Benchmark for C10HgMn2O10 (P-1)

Volume. Experiment gives 16.19 Å³/atom (diffraction). Calculations give 15.69 Å³/atom with optPBE-vdW, 13.94 Å³/atom with vdW-DF-C09, 15.28 Å³/atom with rVV10 and 14.73 Å³/atom with r²SCAN+rVV10.